Calculations on In₄P₂BiSb [#8] with GGA-PBE yield a density of states N(E) averaged over approximately E_F ± 0.2 eV of 0.103 states/eV per atom. Calculations on InGaAlP₃ [#44] with GFN1-xTB (tight binding) yield a volume per atom of 23.1 Å^3/atom. Calculations on an isolated sheet of Mo₃Se₅S with GGA-PBE (remark: doubtful) yield an ionisation energy of 5.52 eV. Calculations on CsKPtF₆ [#216] (uniaxial [111] strain of +3%) with GGA-PBE yield a computed band gap of 2.66 eV. With GGA-PBEsol, we obtain for Nb₂O₅ (niobium pentoxide) [#59] a volume per atom of 13.9 Å^3/atom. When Nb2O5 (C2/c) is measured, the volume is 11.91 Å³/atom (diffraction). With GGA-PBEsol, we obtain for Ga₂ScAlO₆ [#1] ((100) biaxial strain, ε = +1%) a strain energy E_s of 1.423 meV atom⁻¹ and an average in-plane stress (tensile positive) of 2.035 GPa. Calculations on EuMnSi [Pnma] with PBE+U yield a largest local magnetic moment (spin contribution) of 6.720 Bohr magnetons. With r²SCAN, we obtain for a sheet of WReS4 (remark: doubtful: the cell may not be fully relaxed) a WF of 4.31 eV. Calculations on fluorite-type strontium chloride [#225] (+2% (001) biaxial strain, out-of-plane dimension fixed) with GGA-PBE yield a minimum optical phonon frequency ω_min at the Γ point (imaginary modes negative) of 111.0 cm-1, a mean electronic dielectric constant ε_∞ of 2.825, a mean long-wavelength refractive index of 1.681 and an extraordinary minus ordinary refractive index of -0.004. Experiment gives unstrained SrCl2 (Fm-3m) a refractive index of 1.65 (at 589 nm). Experiment gives unstrained SrCl2 (fluorite, Fm-3m) an electronic permittivity of 2.72 (low temperature). Calculations on CdCl2-type cobalt chloride (uniaxial [112̄0] strain of +1.6%) with vdW-DF-cx yield a minimum optical phonon frequency ω_min at the Γ point (imaginary modes negative) of 160.6 cm-1. Calculations on CuZn2InSe4 [I-42m] with GGA-PBE yield a density ρ of 5.287 g cm⁻³, a mean nearest-neighbour distance of 2.479 Å, a unit-cell edge length a of 5.808 Å, a unit-cell parameter c of 11.64 Å and a mean bond length between the In site and its 4 nearest neighbours of 2.638 Å. With rev-vdW-DF2, we obtain for beta-bismuth monoiodide ((100) biaxial strain, ε = +0.5%) a volume per atom of 40.7 Å^3/atom. In the lab, unstrained BiI (C2/m) shows a volume of 39.78 Å³/atom (diffraction).